According to hybrid DFT (HSE06), CdAs2 (space group I4122) (-2.25% uniaxial strain along [110], other dimensions held) (remark: without LO-TO splitting) has a maximum zone-center phonon frequency (no LO-TO splitting) of 268 cm-1.
According to hybrid DFT (HSE06), Ba2RuTlO6 (space group Fm-3m) (remark: not the ground state) has a density of 7.848 g/cm³, a mean NN distance of 2.168 Å, a unit cell dimension a of 8.302 Å and a ⟨d⟩ from the Tl site to its 6 NNs of 2.209 Å.
According to AM05, CsRbAu2O4 (space group Amm2) (at 3 GPa) has a calculated bandgap energy of 1.28 eV.
According to vdW-DF-cx, Ti2NbTa3N6 (space group R3, no. 146) has a near-Fermi-level density of states (DOS, window half-width ≈ 0.4 eV) of 0.408 states/eV per atom.
According to hybrid DFT (HSE06), RbMg4P2As (space group P4/mmm, no. 123) (+3.6% uniaxial deformation along [100], cell otherwise fixed) has a calculated bandgap energy of 1.81 eV.
According to sX-LDA, InGaBP3 (space group P63mc) (-3% biaxial strain in the (0001) plane) (remark: doubtful: the gap is so narrow that the bands may be crossed or inverted) has a calculated bandgap energy of 0.07 eV.
At the DFT (PBEsol) level, YInAl2N4 (space group I-4, no. 82) ((001) in-plane biaxial strain of +4.5%, no out-of-plane cell relaxation) shows a calculated min. direct gap of 1.631 eV.
At the PET-OMat-S (machine-learned potential) level, V6WO12 (space group R-3) (on the lattice of In6WO12) shows a lowest zone-centre optic mode frequency (negative when imaginary) of -71.64 cm-1.
According to rVV10, ordered ZrS0.5Se1.5 (space group P-3m1, no. 164) has a hole effective mass mh* harmonically averaged over directions of 0.464 m0, a G_VRH of 22.71 GPa, a VRH-averaged elastic modulus E of 56.25 GPa, a single-crystal elastic constant C11 of 111.7 GPa and a single-crystal elastic constant C12 of 24.45 GPa.
According to hybrid DFT (HSE06), Pb2CdSSe2 (space group I4mm, no. 107) has a calculated min. direct gap of 1.329 eV.
At the DFT (r2SCAN) level, V3S3SeTe2 (space group Cm, no. 8) shows a net spin moment of 0.33 Bohr magnetons per atom.
At the DFT-LDA level, Si4CGe3 (space group P3m1, no. 156) shows a volume of 18.0 Å³/atom.
At the r2SCAN+D4 level, Ga2SiS (space group I-42d) (+2% uniaxial strain along [100], other dimensions held) shows a strain energy per atom of 2.792 meV atom⁻¹ and a uniaxial stress σ (positive in tension) of 2.087 GPa.
At the SG4 level, hexagonal Pd2Ge shows a near-Fermi-level density of states (DOS, window half-width ≈ 0.2 eV) of 0.241 states/eV per atom.
At the DFT (PBEsol) level, BaTiN2 (space group P4/nmm, no. 129) shows a formation energy from the elements of -1.45 eV atom⁻¹.
According to DFT (r2SCAN), Rb2NaAsBr2Cl4 (space group I4/mmm, no. 139) (remark: without LO-TO splitting) has a maximum zone-center phonon frequency (no LO-TO splitting) of 270 cm-1.
According to DFT (r2SCAN), CsKTeBr4I2 (space group I-4m2) (remark: doubtful: the cell and its end members may not have kept one structure) has a ΔH_mix relative to Cs2TeBr4I2 (I4/mmm) and K2TeBr4I2 (I4/mmm) of 2.731 meV atom⁻¹.
At the DFT (r2SCAN) level, KAuSi2 (space group P4/mmm, no. 123) shows a calculated min. direct gap of 0.490 eV.
According to DFT (r2SCAN), Nb3Al (space group P4/mmm, no. 123) has a volume of 17.5 Å³/atom.
At the hybrid DFT (HSE06) level, MgPtPdSn (space group Pmmm, no. 47) (remark: doubtful: it includes the strain energy of another functional's geometry) shows a formation energy from the elements of -0.79 eV atom⁻¹.
At the r2SCAN+SOC level, WZrTa2Ge2 (space group I4mm, no. 107) shows a volume of 17.5 Å³/atom.
At the hybrid DFT (HSE06) level, BaSc3Al8 (space group P3m1, no. 156) (remark: doubtful: it includes the strain energy of another functional's geometry) shows a formation energy from the elements of -0.35 eV atom⁻¹.
At the evGW0@r2SCAN level, CsBrF2 (space group Pnnm, no. 58) (under biaxial strain of +1.5% in the (010) plane) shows a calculated bandgap energy of 8.18 eV.
As measured, unstrained WO2Cl2 (Cc) has a band gap of 2.8 eV (UV-vis diffuse reflectance). At the M08-SO level, WO2Cl2 (space group Pmc21) (-1% biaxial strain in the (100) plane) shows a calculated min. direct gap of 5.816 eV.